DFT results

Experimentally, Ga (Cmce) has a work function of 4.3 eV. Within DFT (LDA), a (010)-oriented surface of orthorhombic elemental gallium (Ga) (Cmce) (15.3 Å film) is found to have an E_vac − EF of 4.72 eV.

A (112̄0)-oriented film of CrNiTe₂ (about 8 Å thick) was studied in DFT (LDA), where its E_vac − EF equals 4.74 eV.

Within DFT (r2SCAN), a (0001)-oriented surface of hexagonal Co₃Ru (P6₃/mmc) (6.0 Å film) (remark: doubtful) is found to have an E_vac − EF of 5.00 eV.

Within DFT-PBE, the (110) surface of IrWO5 (Amm2) (6.8 Å film) is found to have an E_vac − EF of 6.49 eV.

In experiments on the (110) surface of Ta (Im-3m), the work function is 4.8 eV (bcc, (110) face). Within DFT (LDA), the (110) surface of Ta (Im-3m) (4.6 Å film) is found to have an E_vac − EF of 4.86 eV.

Within DFT-PBEsol, the (001) surface of Ga2PAs (C2/m) (20.0 Å film) is found to have an E_vac − EF of 4.52 eV.

Within DFT-PBE, a (110)-oriented surface of tetragonal TiRuNiAl (P4mm) (8.6 Å film) is found to have an E_vac − EF of 4.62 eV.

Within DFT-PBE, a two-dimensional crystal of monoclinic VSn₂S₆ (C2/m) (2 layers) is found to have an E_vac − EF of 5.87 eV.

Within PBE+D3(BJ), a two-dimensional crystal of hexagonal VSSe (P6₃mc) (2 layers) (remark: doubtful) is found to have an E_vac − EF of 5.48 eV.

Within WC, a (100)-oriented film of tin antimonide (SnSb) (about 15 Å thick, with Pb for the outermost Sn) is found to have an E_vac − EF of 3.97 eV.

Within DFT (LDA), a two-dimensional crystal of monoclinic HfSeTe (P2/m) (1 layer) is found to have an E_vac − EF of 5.12 eV.

Within DFT (r2SCAN), the (11-20) surface of In2PAs (R-3m) (7.8 Å film) is found to have an E_vac − EF of 4.91 eV.

A (001)-oriented surface of orthorhombic CaGe (Cmcm) (11.8 Å film) was studied in DFT-PBE, where its E_vac − EF equals 3.41 eV.

When Te (P3121) is measured, the work function is 4.7 eV (polycrystal, preferred literature value). Within HSE03, a (0001)-oriented surface of tellurium-I (21.8 Å film) is found to have an E_vac − EF of 4.66 eV.

A (001) film of TiSi2 (about 11 Å thick, with Ta for the outermost Ti) was studied in DFT-PBE, where its E_vac − EF equals 4.00 eV.

As measured, MoTe2 (1T' (monoclinic), P21/m) has a work function of 4.5 eV (film, UPS). Within DFT-PBE, a two-dimensional crystal of monoclinic molybdenum(IV) telluride (1 layer) is found to have an E_vac − EF of 4.50 eV.

When NbN (phase not stated) is measured, the work function is 3.92 eV. A (110)-oriented surface of zinc-blende niobium(III) nitride (F4̄3m) (11.8 Å film) was studied in DFT-PBE, where its E_vac − EF equals 4.27 eV.

Within DFT-PBE, a (110)-oriented surface of tetragonal ordered Hf₀.₅Zr₀.₅N (P4/mmm) (6.8 Å film) is found to have an E_vac − EF of 2.27 eV.

A (010) film of TiSi (about 10 Å thick, with Mo for the outermost Ti) was studied in SCAN, where its E_vac − EF equals 4.22 eV.

Within DFT-PBEsol, a (001)-oriented surface of orthorhombic PtCo₂Si₆ (Immm) (11.4 Å film) is found to have an E_vac − EF of 4.97 eV.

A (010)-oriented film of TaW (about 9 Å thick ({110} on the underlying cubic axes)) was studied in rSCAN, where its E_vac − EF equals 4.95 eV.

Within DFT-PBEsol, a (100)-oriented surface of tetragonal RuCuAl₄ (I422) (5.9 Å film) is found to have an E_vac − EF of 4.25 eV.

Within DFT-PBE, a (110)-oriented surface of monoclinic LiSn (P2/m) (8.1 Å film) is found to have an E_vac − EF of 3.97 eV.

A (100)-oriented surface of orthorhombic PdNiGeSi (Pmn2₁) (5.2 Å film) was studied in DFT-PBE, where its E_vac − EF equals 4.46 eV.

In experiments on PtSi (Pnma), the work function is 4.97 eV. Within DFT-PBEsol, a (010)-oriented surface of orthorhombic platinum monosilicide (5.4 Å film) is found to have an E_vac − EF of 4.91 eV.

Within DFT (LDA), a (110)-oriented surface of fluorite-type lanthanum dihydride (Fm3̄m) (7.9 Å film) is found to have an E_vac − EF of 2.13 eV.

Within DFT-PBEsol, a (100)-oriented surface of tetragonal CaMnCoP₂ (I4̄m2) (3.8 Å film) (remark: doubtful) is found to have an E_vac − EF of 4.11 eV.

As measured, NiO (NaCl type, Fm-3m) has a work function of 5.55 eV. A (001)-oriented surface of cubic nickelous oxide (NiO) (Fm3̄m) (8.4 Å film) was studied in RPBE (remark: not the ground state), where its E_vac − EF equals 4.03 eV.

The (100) surface of FeCo4 (C2/m) (10.7 Å film) was studied in DFT-PBEsol, where its E_vac − EF equals 4.75 eV.

Within PBE+D3, iodine incorporated on the tellurium sublattice (I_Te) in a sheet of BiSbSe₂Te (14.3% I) is found to have an E_vac − EF of 4.40 eV.

Within DFT-PBEsol, a (112̄0)-oriented surface of hexagonal SrLa (P6̄m2) (5.8 Å film) is found to have an E_vac − EF of 2.64 eV.

Within DFT-PBE, the (11-20) surface of WMoN2 (P3m1) (4.4 Å film) is found to have an E_vac − EF of 3.64 eV.